{"compound": "Cd3Ga2O8Sn", "space_group": "Cm", "method": "SevenNet-0 (machine-learned potential)", "lowest optical-branch frequency at the BZ center (negative for an imaginary mode) [cm^-1]": 34.31}
{"compound": "InPS4", "space_group": "I-4", "system": "+1% biaxial strain parallel to (001)", "method": "PBE", "static k value": 9}
{"compound": "indium nitride", "space_group": "F-43m", "method": "PBEsol+D3(BJ)", "compression modulus [GPa]": 145, "measured": "InN (P63mc): bulk modulus = 126 GPa (powder)"}
{"compound": "C2PbSi2Sn", "space_group": "P3m1", "system": "+0.75% biaxial strain parallel to (0001)", "method": "rev-vdW-DF2", "perpendicular strain ε_⊥ along the (0001) normal [%]": -0.140}
{"compound": "AlAs4Sb3", "space_group": "Pmm2", "system": "keeping the In3AlAs4 lattice", "method": "PBEsol", "computed energy gap [eV]": 0.0}
{"compound": "AlN6Sc5", "space_group": "C2/m", "method": "PET-MAD-S 1.6 (machine-learned potential)", "atomic volume [Å3/atom]": 11}
{"compound": "Ge4SSeTe2", "system": "isolated sheet, +1.6% equibiaxial in-plane strain", "method": "HSE06@PBE", "computed energy gap [eV]": 1.3}
{"compound": "CdMnSe2", "space_group": "Cm", "system": "+1.6% biaxial strain parallel to (010)", "method": "LDA", "electron effective mass [m_e]": 0.14}
{"compound": "NiSi4Zr", "space_group": "R-3m", "method": "MACE-MPA-0 (machine-learned potential)", "compression modulus [GPa]": 107}
{"compound": "Sn7Si", "space_group": "P3m1", "system": "+0.75% biaxial strain in the (10-10) plane", "method": "PBEsol", "atomic volume [Å3/atom]": 33}
{"compound": "CaO6SrTi2", "space_group": "P4/mmm", "method": "PBEsol", "remark": "doubtful", "hole effective mass (harmonic mean over directions) [m_e]": 1.138}
{"compound": "InVC2", "space_group": "P3m1", "system": "P3m1 order with 50% unlike pairs", "method": "PBE", "remark": "doubtful: a label or description may not fit the structure that was computed", "density of states within about 0.4 eV of the Fermi energy [states/eV per atom]": 0.250, "energy per atom referenced to the P3m1-ordered phase with 20% unlike pairs [meV/atom]": 38.28}
{"compound": "F12GeMn3Rb2", "space_group": "R-3m", "method": "PBE+U", "maximum atom-resolved spin moment [μ_B]": 4.670}
{"compound": "NbP2V", "space_group": "Imm2", "method": "PBE", "unit-cell parameter a [Å]": 3.246, "lattice parameter b [Å]": 3.287, "lattice constant c [Å]": 11.05, "theoretical density [g/cm3]": 5.795, "mean NN distance [Å]": 2.450}
{"compound": "CuPt", "space_group": "P4/mmm", "system": "at a pressure of 12 GPa", "method": "PBEsol", "atomic volume [Å3/atom]": 13}
{"compound": "N2SrZr", "space_group": "R-3m", "system": "-0.8% biaxial strain parallel to (0001)", "method": "PBE", "strain energy E_s [meV/atom]": 2.198, "avg. in-plane stress (+ = tension) [GPa]": -2.915}
{"compound": "GeHf2C2Sn", "space_group": "Imm2", "method": "PBEsol", "formation energy per atom [eV per atom]": 0.1}
{"compound": "baddeleyite-type TiO2", "space_group": "P21/c", "system": "-0.8% biaxial strain in the (001) plane", "method": "PBEsol", "maximum first-shell bond length around oxygen [Å]": 2.158, "perpendicular strain ε_⊥ along the (001) normal [%]": 0.638}
{"compound": "BrFe2P", "space_group": "R-3m", "method": "revTPSS", "remark": "doubtful", "density of states within about 0.2 eV of the Fermi energy [states/eV per atom]": 0.336, "electron spin polarization in an energy window around E_F [%]": -42.35}
{"compound": "InN4ScY2", "space_group": "R3m", "method": "PBE", "computed energy gap [eV]": 0.9}
{"compound": "C5Mo6", "space_group": "C2/m", "method": "PET-OMat-S (machine-learned potential)", "remark": "without LO-TO splitting", "highest optical phonon frequency at Γ [cm^-1]": 667}
{"compound": "BiCuOSe", "space_group": "P4/nmm", "system": "-2% biaxial strain parallel to (110)", "method": "vdW-DF", "atomic volume [Å3/atom]": 19}
{"compound": "F6K2MnNa", "space_group": "I4/mmm", "system": "-1.2% biaxial strain parallel to (001)", "method": "PBE", "net magnetization [Bohr magnetons per atom]": 0.4}
{"compound": "MoS2Se2W", "space_group": "P3m1", "system": "-4.5% biaxial strain parallel to (0001)", "method": "GFN1-xTB (tight binding)", "remark": "doubtful: it relaxed to a cell whose proportions differ from the given one's by over 8%", "strain energy E_s [meV/atom]": 48.27, "avg. in-plane stress (+ = tension) [GPa]": -10.33}